{"formula": "LiCaGa", "sg": "P-6m2", "case": "biaxially strained by -1.6% in the (0001) plane", "xc": "r²SCAN", "average volume per atom [A^3/atom]": 22.7}
{"formula": "ordered Ge0.25Si0.75C", "sg": "Cm", "xc": "PET-MAD-S 1.6 (machine-learned potential)", "average volume per atom [A^3/atom]": 10.8}
{"formula": "GeBi4Te7", "sg": "P-3m1", "case": "biaxially strained by -0.5% in the (0001) plane", "xc": "rev-vdW-DF2", "average volume per atom [A^3/atom]": 33.1}
{"formula": "alpha-quartz-type beryllium fluoride", "case": "biaxially strained by +1.5% in the (0001) plane", "xc": "GGA-PBEsol", "average volume per atom [A^3/atom]": 11.6, "measured": "unstrained BeF2 (P3121): volume 11.21 Å³/atom (100 K, diffraction)"}
{"formula": "WPCl", "sg": "P-6m2", "xc": "PBE+D3(BJ)", "average volume per atom [A^3/atom]": 16.9}
{"formula": "wurtzite InAs", "sg": "P63mc", "xc": "r²SCAN", "average volume per atom [A^3/atom]": 28.5, "measured": "InAs (F-43m): volume 27.79 Å³/atom (diffraction)"}
{"formula": "B19 TiPd", "sg": "Pmma", "case": "+4.5% [010] uniaxial strain", "xc": "GGA-PBE", "average volume per atom [A^3/atom]": 16.0, "measured": "unstrained TiPd (Pm-3m): volume 16.08 Å³/atom (diffraction)"}
{"formula": "SnSi5", "sg": "Imm2", "case": "biaxially strained by -3% in the (001) plane", "xc": "vdW-DF-cx", "average volume per atom [A^3/atom]": 21.9}
{"formula": "Hg2ZnTe3", "sg": "C2", "case": "+0.5% [001] uniaxial strain", "xc": "GGA-PBEsol", "average volume per atom [A^3/atom]": 28.5}
{"formula": "MnS", "sg": "I-4m2", "xc": "GGA-PBE", "average volume per atom [A^3/atom]": 20.7, "measured": "MnS (F-43m): volume 21.95 Å³/atom (diffraction)"}
{"formula": "ZrMoCN", "sg": "P-3m1", "xc": "GGA-PBEsol", "average volume per atom [A^3/atom]": 11.3}
{"formula": "RuCo2Ni", "sg": "P4/mmm", "xc": "optB88-vdW", "average volume per atom [A^3/atom]": 11.6}
{"formula": "GdBi", "sg": "Fm-3m", "case": "-1.6% biaxial strain in the (111) plane", "xc": "GGA-PBEsol", "average volume per atom [A^3/atom]": 30.7}
{"formula": "ScInSi2O7", "sg": "C2", "xc": "MACE-MPA-0 (machine-learned potential)", "average volume per atom [A^3/atom]": 12.2}
{"formula": "tungsten triselenide", "sg": "Pm-3m", "xc": "LDA", "average volume per atom [A^3/atom]": 28.6}
{"formula": "PtNiSn", "sg": "P63/mmc", "case": "at 10 GPa", "xc": "GGA-PBEsol", "average volume per atom [A^3/atom]": 14.3}
{"formula": "Zr2TlC", "sg": "P63/mmc", "case": "+1.5% biaxial strain in the (11-20) plane", "xc": "PET-OMAD-S (machine-learned potential)", "average volume per atom [A^3/atom]": 18.4}
{"formula": "Ge7C", "sg": "P3m1", "xc": "GFN1-xTB (tight binding)", "average volume per atom [A^3/atom]": 21.5}
{"formula": "In2AlAs2Sb", "sg": "P3m1", "case": "at 3 GPa", "xc": "r²SCAN", "average volume per atom [A^3/atom]": 27.4}
{"formula": "WMo2ReS8", "sg": "Pmm2", "case": "+2.4% uniaxial strain along [010]", "xc": "GFN1-xTB (tight binding)", "remark": "doubtful: it relaxed to a cell whose proportions differ from the given one's by over 8%", "average volume per atom [A^3/atom]": 17.8}
{"formula": "MgGeZn2O4", "sg": "Ima2", "xc": "GGA-PBEsol", "average volume per atom [A^3/atom]": 13.4}
{"formula": "ordered Hf0.5Zr0.5MoN2", "sg": "P-6m2", "case": "biaxially strained by -1% in the (0001) plane", "xc": "GGA-PBE", "average volume per atom [A^3/atom]": 11.0}
{"formula": "dicalcium nitride", "sg": "R-3m", "xc": "GGA-PBE", "average volume per atom [A^3/atom]": 24.1, "measured": "volume 24.02 Å³/atom (298 K, diffraction)"}
{"formula": "anti-Ruddlesden–Popper Ca4As2O", "sg": "I4/mmm", "xc": "GGA-PBE", "average volume per atom [A^3/atom]": 23.1}
{"formula": "Pb3ZnV2O9", "sg": "P-3m1", "xc": "PBE+U", "average volume per atom [A^3/atom]": 12.7}
{"formula": "indium suboxide", "sg": "Pn-3m", "xc": "r²SCAN+rVV10", "average volume per atom [A^3/atom]": 21.0}
{"formula": "titanium aluminide", "sg": "P-3m1", "xc": "r²SCAN+rVV10", "average volume per atom [A^3/atom]": 16.6}
{"formula": "NbC", "sg": "F-43m", "xc": "PET-OMat-S (machine-learned potential)", "average volume per atom [A^3/atom]": 14.4, "measured": "NbC (Fm-3m): volume 11.16 Å³/atom (diffraction)"}
{"formula": "CoPtSi2", "sg": "Pm", "case": "at 12 GPa", "xc": "PET-OMat-S (machine-learned potential)", "average volume per atom [A^3/atom]": 12.8}
{"formula": "DyNi5Sn", "sg": "P63/mmc", "xc": "GGA-PBE", "average volume per atom [A^3/atom]": 14.3}
{"formula": "Ga3Al2InN3P3", "sg": "P31m", "case": "+3% biaxial strain in the (11-20) plane", "xc": "PET-MAD-S 1.6 (machine-learned potential)", "average volume per atom [A^3/atom]": 16.5}
{"formula": "CrTiVN3", "sg": "P3m1", "xc": "PET-OMat-S (machine-learned potential)", "average volume per atom [A^3/atom]": 9.0}